First-principles data

RhCo [R-3m], (11-20) surface, 3.9 Å film; DFT (PBE); DOS near E$_F$ (about ±0.2 eV) 1.704 states/eV per atom; spin polarisation near the Fermi level -26.34 %; largest local spin magnetic moment μ$_{spin}$ 2.003 Bohr magnetons
Th2Ga [I4/mcm]; r²SCAN+D4; DOS near E$_F$ (about ±0.2 eV) 0.874 states/eV per atom
GeLaPt [I4$_1$md], (110) slab, 6.1 Å thick film; r²SCAN+rVV10; theoretical band gap 0.00 eV; vs experiment: bulk GeLaPt (I41md): band gap 0 eV (a metal, no gap)
Al$_3$Cu [P4/mmm], In dopant on an Al site (next to 12 Al), 1-in-24 replacement; DFT (r2SCAN); substitution energy 0.78 eV
beta-SbO2 [C2/c], (001) surface, 11.7 Å film; DFT (r2SCAN); electron work function 6.62 eV
Hf$_3$S$_4$Se$_2$ [Cm], two-dimensional structure, 2-layer stack; DFT-LDA; electron affinity (EA) 5.41 eV
Co$_2$HfSi [P4/mmm]; DFT (PBE); theoretical band gap 0.00 eV
Mg2TiGeO6 [R3]; rigid-ion Morse (force field); bulk modulus B$_0$ 175 GPa
spinel Al$_2$CdO$_4$, neutral Al vacancy, 28-atom host supercell; r²SCANh; theoretical max. energy gap near E$_F$ 2.360 eV; theoretical gap between the highest occupied and lowest unoccupied levels 0.000 eV; total spin magnetic moment of the cell 3 Bohr magnetons; largest local spin magnetic moment μ$_{spin}$ 0.412 Bohr magnetons
CGeSn$_2$ [Pmn2$_1$]; DFT (PBEsol); DOS near E$_F$ (about ±0.4 eV) 0.099 states/eV per atom
LiPt [P$\bar{6}$m2]; DFT (PBE) (remark: doubtful); DOS near E$_F$ (about ±0.4 eV) 0.311 states/eV per atom
C$_4$Ge$_3$Si [P$\bar{4}$3m], Sb dopant on a Si site, 1-in-4 replacement; DFT (r2SCAN); unit-cell parameter a 4.559 Å; average of the 4 shortest interatomic distances from the doping site 2.108 Å; atomic volume change ΔΩ/Ω$_0$ 2.902 %
Ge$_4$Si$_5$Sn$_3$ [P31m]; GFN1-xTB (tight binding); cell volume per atom 25.2 Å3/atom
S$_2$Ta, Bi dopant on a Ta site in a sheet, 1-in-12 replacement; DFT (PBEsol); unit-cell parameter a 3.399 Å; height difference Δz between the highest and lowest atoms 3.074 Å; average of the 6 shortest interatomic distances from the doping site 2.657 Å; ΔA$_{atom}$/A$_{atom}$ 4.163 %
Cd$_2$Ni$_3$Sn$_2$ [C2/m], (110) slab, 11.6 Å thick film; DFT-LDA; DOS near E$_F$ (about ±0.2 eV) 0.657 states/eV per atom
S$_3$Se$_2$Zn$_5$ [R3m]; PBE+D3(BJ); theoretical max. energy gap near E$_F$ 1.612 eV; theoretical gap between the highest occupied and lowest unoccupied levels 1.612 eV
Co$_4$Ni$_2$Rh [R3m], (11$\bar{2}$0) slab, 3.8 Å thick film; DFT (PBE); DOS near E$_F$ (about ±0.2 eV) 1.438 states/eV per atom; spin polarisation near the Fermi level -66.64 %; largest local spin magnetic moment μ$_{spin}$ 2.004 Bohr magnetons
PtZnZr$_4$ [C2/m], (100) slab, 21.7 Å thick film; DFT (PBEsol); surface energy 2.19 J m⁻²
Mg$_6$O$_8$SnZn [C2/m]; DFT (PBE); unit-cell parameter a 10.78 Å; unit-cell parameter b 6.231 Å; c-axis lattice parameter 5.402 Å; conventional unit-cell parameter β 109.2 degrees
In2SeS [Pmn21]; DFT (PBE); min. optical phonon freq. at Γ (imag. as negative) 36.19 cm^-1
Y2In [P63/mmc]; DFT (PBEsol); cell volume per atom 27.2 Å3/atom; vs experiment: volume 28.26 Å³/atom (diffraction)
Be$_2$GaTi$_3$ [P$\bar{3}$m1], (10$\bar{1}$0) slab, 11.0 Å thick film; DFT (PBE) (remark: doubtful: it includes the strain energy of another functional's geometry); surface energy 2.07 J m⁻²
cubic HgTe [F$\bar{4}$3m], (110) slab, 6.9 Å thick film; PET-OMat-S+D3(BJ) (machine-learned potential); surface energy 0.29 J m⁻²
B2NP [R3m], (11-20) surface, 8.7 Å film; DFT (PBEsol); electron affinity (EA) 4.70 eV
In5AlN6 [P3m1], neutral In vacancy (site 1 of 5), 36-atom cell, from the pure elements; DFT (PBE); E$_f$ 5.93 eV
GeNiTi [Pnma], (100) slab, 9.3 Å thick film; DFT (PBEsol); surface energy 2.53 J m⁻²
CoFeMnNi$_5$ [P4/mmm]; MEAM (force field); c$_{44}$ 95.08 GPa; maximum phonon frequency at Γ (simulation cell) 302.9 cm^-1
MgS$_4$Zn$_3$ [P$\bar{4}$3m]; MACE-MPA-0 (machine-learned potential); cell volume per atom 20.9 Å3/atom
Be3CdS3Se [R3m]; PET-OMat-S (machine-learned potential); cell volume per atom 17.6 Å3/atom
As$_2$GaIn$_2$P [Cm], (010) slab, 6.2 Å thick film; PBE0@PBE; valence band maximum below the vacuum level 5.77 eV
Ge$_4$NiRu [R$\bar{3}$m]; DFT (PBEsol); DOS near E$_F$ (about ±0.2 eV) 0.477 states/eV per atom
AgAu$_2$Sn [P$\bar{6}$m2], (11$\bar{2}$0) slab, 8.3 Å thick film; PBE+D3(BJ); electron work function 4.34 eV